{"compound": "In₂CTe", "space_group": "R3m", "system": "(0001) plane strained biaxially by +1.5%", "method": "PET-MAD-S 1.6 (machine-learned potential)", "V/N [Å^3/atom]": 25.4}
{"compound": "Cd₃ZnSe₂Te₂", "space_group": "Cm", "system": "ε_[001] = -1%, uniaxial", "method": "Stillinger-Weber (force field)", "V/N [Å^3/atom]": 29.2}
{"compound": "Ti₄Fe₂O", "space_group": "C2/m", "method": "DFT-PBE", "remark": "doubtful", "V/N [Å^3/atom]": 13.3, "measured": "Ti4Fe2O (Fd-3m): volume 12.82 Å³/atom (diffraction)"}
{"compound": "SrTi₂HfO₆", "space_group": "R32", "system": "at a pressure of 6 GPa", "method": "SevenNet-0 (machine-learned potential)", "V/N [Å^3/atom]": 11.3}
{"compound": "FeCoB", "space_group": "Ima2", "system": "-2% biaxial strain in the (001) plane", "method": "PET-OMat-S (machine-learned potential)", "V/N [Å^3/atom]": 8.7}
{"compound": "InAlO₃", "space_group": "R3c", "method": "DFT-PBEsol", "V/N [Å^3/atom]": 10.2}
{"compound": "RuAg", "space_group": "P4/mmm", "method": "DFT-PBEsol", "V/N [Å^3/atom]": 14.9}
{"compound": "ordered Ge₀.₅Sn₀.₅O₂", "space_group": "Cmmm", "system": "ε_[010] = -1.5%, uniaxial", "method": "DFT (LDA)", "V/N [Å^3/atom]": 10.2}
{"compound": "α-MnTe", "space_group": "P6₃/mmc", "system": "ε_[11̄00] = -0.5%, uniaxial", "method": "DFT-PBE", "V/N [Å^3/atom]": 23.1, "measured": "unstrained MnTe (P63/mmc): volume 25.08 Å³/atom (diffraction)"}
{"compound": "W₃TaS₈", "space_group": "P6̄m2", "method": "PBE+D3(BJ)", "V/N [Å^3/atom]": 17.7}
{"compound": "Li₃AlAs₂Mo₂O₁₄", "space_group": "P1̄", "method": "MACE-MPA-0 (machine-learned potential)", "V/N [Å^3/atom]": 11.8, "measured": "volume 11.31 Å³/atom (298 K, diffraction)"}
{"compound": "ZrPtSe₄", "space_group": "P2/m", "system": "at a pressure of 0.5 GPa", "method": "r²SCAN+D3(BJ)", "V/N [Å^3/atom]": 23.0}